At the r2SCAN level, Pb5Al3F19 (space group I4cm, #108) shows a calculated least direct gap with spin-orbit coupling of 5.21 eV. According to r²SCAN+rVV10, Ba2IClF2 (space group P4mm) has a calculated least direct gap with spin-orbit coupling of 4.64 eV. According to r2SCAN, Ba2ZrW2N6 (space group R-3m) has a calculated least direct gap with spin-orbit coupling of 1.59 eV. According to r²SCAN+rVV10, Sr8P5I (space group I-4, #82) has a calculated least direct gap with spin-orbit coupling of 1.96 eV. According to r2SCAN, Rb2KTlF6 (space group C2/m) has a calculated least direct gap with spin-orbit coupling of 4.64 eV. According to r²SCAN+rVV10, KLaHgBr6 (space group P-31c, #163) has a calculated least direct gap with spin-orbit coupling of 2.74 eV. At the r²SCAN+rVV10 level, Ba2Ca2Bi2O (space group I4/mmm, #139) shows a calculated least direct gap with spin-orbit coupling of 0.10 eV. According to r²SCAN+rVV10, CsLi2SbI6 (space group R-3, #148) has a calculated least direct gap with spin-orbit coupling of 2.62 eV. According to r2SCAN, BaHgZnF6 (space group P312, #149) has a calculated least direct gap with spin-orbit coupling of 3.55 eV. According to r2SCAN, Bi2O2S (space group C2/c, #15) has a calculated least direct gap with spin-orbit coupling of 1.47 eV. At the r2SCAN level, MgTh8S17 (space group C2/m, #12) shows a calculated least direct gap with spin-orbit coupling of 2.16 eV. According to r2SCAN, K2SbF5 (space group P21/c) has a calculated least direct gap with spin-orbit coupling of 5.19 eV. According to r²SCAN+rVV10, WMo2Te2Se4 (space group P3m1, #156) has a calculated least direct gap with spin-orbit coupling of 0.55 eV. At the r²SCAN+rVV10 level, K2PbI2F2 (space group I4/mmm, #139) shows a calculated least direct gap with spin-orbit coupling of 2.52 eV. At the r2SCAN level, CaSnO3 (space group P2_1/c, #14) shows a calculated least direct gap with spin-orbit coupling of 3.32 eV. At the r2SCAN level, Rb2TlSbO4 (space group I-4) shows a calculated least direct gap with spin-orbit coupling of 3.05 eV. According to r2SCAN, CdAu2F12 (space group C2/c, #15) has a calculated least direct gap with spin-orbit coupling of 2.52 eV. At the r²SCAN+rVV10 level, Ag2HgSeI2 (space group Cmc2_1, #36) shows a calculated least direct gap with spin-orbit coupling of 1.55 eV. According to r2SCAN, BaZn3Sn4O12 (space group Im-3) has a calculated least direct gap with spin-orbit coupling of 1.88 eV. According to r²SCAN+rVV10, HgGe4Br8 (space group C2/m, #12) has a calculated least direct gap with spin-orbit coupling of 2.41 eV. At the r2SCAN level, La2CuSbS5 (space group Cmc2_1, #36) shows a calculated least direct gap with spin-orbit coupling of 0.85 eV. When La2CuSbS5 (Ima2) is measured, the band gap is 2.06 eV. At the r²SCAN+rVV10 level, Cs6GaSb3 (space group P2_1/m, #11) shows a calculated least direct gap with spin-orbit coupling of 1.06 eV. At the r²SCAN+rVV10 level, Ba2CuPaS5 (space group Cmc2_1, #36) shows a calculated least direct gap with spin-orbit coupling of 0.68 eV. According to r2SCAN, Li2Tl2SeS3 (space group C2) has a calculated least direct gap with spin-orbit coupling of 1.40 eV. At the r²SCAN+rVV10 level, BeIn2I4 (space group P2_1, #4) shows a calculated least direct gap with spin-orbit coupling of 2.53 eV. According to r²SCAN+rVV10, RbAuSe (space group Pmma, #51) has a calculated least direct gap with spin-orbit coupling of 1.44 eV. At the r²SCAN+rVV10 level, Rh3SeI7 (space group P3m1, #156) shows a calculated least direct gap with spin-orbit coupling of 0.72 eV. According to r²SCAN+rVV10, Na4SbI (space group I4_1/amd, #141) has a calculated least direct gap with spin-orbit coupling of 1.21 eV. According to r²SCAN+rVV10, Na2Pb3ThTe6 (space group C2/m, #12) has a calculated least direct gap with spin-orbit coupling of 1.22 eV. At the r2SCAN level, RuTeSe (space group Fdd2, #43) shows a calculated least direct gap with spin-orbit coupling of 0.57 eV. According to r2SCAN, PbGaF5 (space group I4/m, #87) has a calculated least direct gap with spin-orbit coupling of 5.18 eV. At the r2SCAN level, AgTaP2O6(P2O7) (space group P2_12_12_1, #19) shows a calculated least direct gap with spin-orbit coupling of 2.18 eV.